Simulation summary

MnRuAs [P6̄2m], +1.5% biaxial strain in the (0001) plane
functional: DFT (PBEsol)
unit-cell parameter a: 6.539 angstrom
unit-cell parameter c: 3.512 angstrom
crystallographic density D_x: 8.846 g/cm^3
mean NN distance: 2.506 angstrom
shortest Ru nearest-neighbour distance: 2.437 angstrom
distance from ruthenium to the furthest atom in its first coordination sphere: 2.462 angstrom
lab value: unstrained MnRuAs (P-62m): a = 6.516, c = 3.614 Å (diffraction)

ordered W₀.₂₅Mo₀.₇₅O₃ [Pm], +1.5% biaxial strain in the (001) plane
functional: rev-vdW-DF2
unit-cell parameter a: 3.927 angstrom
unit cell dimension b: 3.777 angstrom
unit-cell parameter c: 13.84 angstrom
crystallographic density D_x: 5.367 g/cm^3
mean NN distance: 1.782 angstrom
shortest Mo nearest-neighbour distance: 1.681 angstrom

4H-zinc(II) sulfide [P6₃mc]
functional: DFT (PBEsol)
unit-cell parameter a: 3.783 angstrom
unit-cell parameter c: 12.38 angstrom
crystallographic density D_x: 4.217 g/cm^3
mean NN distance: 2.318 angstrom
shortest Zn nearest-neighbour distance: 2.317 angstrom
distance from zinc to the furthest atom in its first coordination sphere: 2.322 angstrom
lab value: a = 3.82, c = 12.48 Å (4H); ZnS (wurtzite, P63mc): density = 4088 kg/m³ (298 K)

ordered GeS₀.₅Se₀.₂₅Te₀.₂₅ [Pm], -2% biaxial strain in the (001) plane
functional: rev-vdW-DF2
unit-cell parameter a: 4.379 angstrom
unit cell dimension b: 3.788 angstrom
unit-cell parameter c: 10.99 angstrom
crystallographic density D_x: 5.112 g/cm^3
mean NN distance: 2.529 angstrom
shortest Ge nearest-neighbour distance: 2.438 angstrom

BaCl2 [P-62m], -0.5% uniaxial strain along [11-20]
functional: DFT (PBEsol)
unit-cell parameter a: 7.980 angstrom
unit-cell parameter c: 4.589 angstrom
crystallographic density D_x: 4.114 g/cm^3
mean NN distance: 3.103 angstrom
shortest Ba nearest-neighbour distance: 3.008 angstrom
distance from barium to the furthest atom in its first coordination sphere: 3.332 angstrom
lab value: unstrained BaCl2 (Pnma): density = 3.92 g/cm³; unstrained BaCl2 (hexagonal, P-62m): a = 8.113, c = 4.675 Å

VMn₂Rh₃Ge₃ [Ima2]
functional: DFT (PBE)
unit-cell parameter a: 7.190 angstrom
unit cell dimension b: 11.20 angstrom
unit-cell parameter c: 6.593 angstrom

ordered Al₀.₅Ga₁.₅O₃ [R3]
functional: DFT (PBEsol)
unit-cell parameter a: 4.948 angstrom
unit-cell parameter c: 13.34 angstrom
crystallographic density D_x: 5.849 g/cm^3
mean NN distance: 1.908 angstrom
shortest O nearest-neighbour distance: 1.882 angstrom
distance from oxygen to the furthest atom in its first coordination sphere: 2.100 angstrom

Li₂CoCl₄ [Cmmm]
functional: DFT (PBEsol)
unit-cell parameter a: 7.176 angstrom
unit cell dimension b: 10.17 angstrom
unit-cell parameter c: 3.474 angstrom
crystallographic density D_x: 2.812 g/cm^3
mean NN distance: 2.432 angstrom
lab value: a = 7.139, b = 10.19, c = 3.594 Å (low temperature orthorhombic, 3.5 K, neutron powder diffraction, on the paper's own axes)